With r2SCAN meta-GGA, we obtain for the (100) surface of LiSb₃O₈ in No. 71 an ionization energy of 8.1 eV. With HSE06 hybrid DFT, we obtain for HfGe₂Si in No. 122 a net magnetic moment of 0.0 μB/atom. With r2SCAN meta-GGA, we obtain for the (102) surface of TiRhSi in No. 62 a surface energy of 2.4 J/m2. With DD-r2SCANH with spin-orbit coupling, we obtain for KNaNb₂Te₄ in No. 58 an excess of the least direct gap over the band gap by DD-r2SCANH of 0.00 eV. With r2SCANh, we obtain for Bi₃Ge₅O₁₂(BO₃)(TeO₃) in No. 1 a net magnetic moment of 0.0 μB/atom. With r2SCAN+rVV10, we obtain for Bi₂Ge₂S₅ in No. 164 a shear modulus of 27 GPa and a Young's modulus of 67 GPa. Calculations on NiIr₂ in No. 71 with r2SCAN meta-GGA yield a net magnetic moment of 0.0 μB/atom. With r2SCAN meta-GGA, we obtain for Hf12Os9Ag5 in Cmmm a density of 16.03 g/cm³, an energy above competing phases of 60 meV/atom, a cohesive energy of 6.80 eV/atom and a states at Fermi level of 0.39 per eV per atom. Calculations on Li₂NbF₆ in No. 162 with r2SCAN meta-GGA (remark: the magnetic order is undecided) yield a largest atomic moment of 0.50 μB, a magnetisation of 0.12 T and a lead of parallel spins over the best other order of 0.0 meV per magnetic atom. Calculations on the (001) surface of CsNaGeSi5As6 in P21/m with r2SCAN meta-GGA yield an ionization energy of 3.1 eV. With r2SCAN+rVV10, we obtain for Li₂ZnGaAlS₅ in No. 4 a volume of 20 Å³/atom. With r2SCAN meta-GGA, we obtain for Pt5Au in Pmmn (remark: the magnetic order is undecided) a net magnetic moment of 0.2 μB/atom. With PBEsol, at the ground state's structure, we obtain for CaLaAlSiN₄ in No. 29 an estimated depth of Ce³⁺'s 5d level below the conduction band of 0.39 eV. Calculations on BaCuGa in No. 109 with r2SCAN meta-GGA yield a density of 5.64 g/cm³, an energy above competing phases of 111 meV/atom, a cohesive energy of 3.15 eV/atom and a states at Fermi level of 0.54 per eV per atom. With HSEsol, we obtain for Mg₂CdSe₃ in No. 9 a net magnetic moment of 0.0 μB/atom. Calculations on the (101̄) surface of LaLuSe₃ in No. 11 with r2SCAN+rVV10 yield a surface energy of 0.9 J/m2. Calculations on CsNaCa2Re2O10 in P4/nmm with GGA-PBEsol yield a formation energy of -2.2 eV/atom. With r2SCAN meta-GGA, we obtain for CeTi7O16 in Cm a volume of 12 Å³/atom. With r2SCAN meta-GGA, we obtain for BaNb₂O₄ in No. 57 a volume of 14 Å³/atom. With GGA-PBEsol, we obtain for Li₂B₃C₃ in No. 193 a density of 2.03 g/cm³ and a states at Fermi level of 0.21 per eV per atom. With r2SCAN meta-GGA, we obtain for the (012) surface of Ir₂Zn₂Sb in No. 54 a work function of 4.3 eV. With r2SCAN+U, we obtain for Pb2ZnNiO6 in R3 a net magnetic moment of 0.0 μB/atom. With r2SCAN+D4, we obtain for the (001) surface of alpha-germanium monoselenide a surface energy of 0.3 J/m2. Calculations on GdScS₃ in No. 62 with HSE06 hybrid DFT yield a calculated band gap of 2.8 eV. In the lab, GdScS3 (Pnma) shows a band gap of 2.1 eV (optical band gap).